Computed values

Within DFT-r2SCAN, Ba3TiTc2O9 in P63/mmc is found to have a volume of 13.4 Å^3/atom.
calcium lanthanum sulfide in Pbam, no. 55 was studied in DFT-r2SCAN, where its volume equals 25.9 Å^3/atom.
Within r2SCAN+U, LiMnPO₅ in R32, no. 155 is found to have a volume of 10.2 Å^3/atom.
KBH4 in P42/nmc was studied in DFT-r2SCAN, where its volume equals 12.0 Å^3/atom. Experiment gives KBH4 (P42/nmc) a volume of 12.01 Å³/atom (diffraction).
Within DFT-r2SCAN, Sc₃Ni₂₀B₆ in Fm3̄m, no. 225 is found to have a volume of 10.1 Å^3/atom.
Within DFT-PBE, La₂MgBeS₅ in Cmc2₁, no. 36 is found to have a volume of 20.8 Å^3/atom.
RbSrVO₄ in Cmcm, no. 63 was studied in DFT-PBE, where its volume equals 17.7 Å^3/atom.
Within DFT-r2SCAN, LaRuC₂ in Amm2, no. 38 is found to have a volume of 15.2 Å^3/atom.
Co₂Ge₃S₈ in I4̄, no. 82 was studied in DFT-r2SCAN, where its volume equals 21.2 Å^3/atom.
Rb₂MoCl₄ in I4/mmm, no. 139 was studied in r2SCAN+rVV10, where its volume equals 31.1 Å^3/atom.
Mn₉Be₄Al₃ in I4/mmm, no. 139 was studied in DFT-r2SCAN, where its volume equals 12.1 Å^3/atom.
Ra₂MnSiO₆ in P3̄m1, no. 164 was studied in r2SCAN+U, where its volume equals 14.2 Å^3/atom.
CsLiAu₂Te₂ in Cccm, no. 66 was studied in r2SCAN+rVV10, where its volume equals 31.2 Å^3/atom.
Within HSE06+D3, BeCN₂ in I4̄m2, no. 119 is found to have a volume of 9.3 Å^3/atom.
Fr2FeF7 in I4/mmm was studied in r2SCAN+U, where its volume equals 19.0 Å^3/atom.
Ta₅Os₂Ir₄Ge₅ in I4̄, no. 82 was studied in DFT-PBE, where its volume equals 17.5 Å^3/atom.
Cs3P7 in R3 was studied in r2SCAN+rVV10, where its volume equals 34.6 Å^3/atom.
Lu2Mn2O7 in Fd-3m was studied in r2SCAN+U, where its volume equals 10.7 Å^3/atom.
Within DFT-r2SCAN, manganese(II) orthosilicate in Pc, no. 7 is found to have a volume of 13.3 Å^3/atom. In experiments on Mn2SiO4 (Pnma), the volume is 11.61 Å³/atom (diffraction).
Within DFT-PBE, diantimony trioxide in P3̄m1, no. 164 is found to have a volume of 14.5 Å^3/atom. Experimentally, Sb2O3 (Fd-3m) has a volume of 17.10 Å³/atom (diffraction).
CeVO4 in I41/a was studied in DFT-r2SCAN, where its volume equals 13.1 Å^3/atom. In experiments on CeVO4 (I41/amd), the volume is 14.73 Å³/atom (diffraction).
RbKBe2O3 in Pnma was studied in r2SCAN+rVV10, where its volume equals 14.8 Å^3/atom.
Within DFT-r2SCAN, Sr₄Be₃Ge₃F₂ in R3m, no. 160 is found to have a volume of 20.6 Å^3/atom.
rubidium iron molybdate in P3̄, no. 147 was studied in r2SCAN+U, where its volume equals 17.2 Å^3/atom.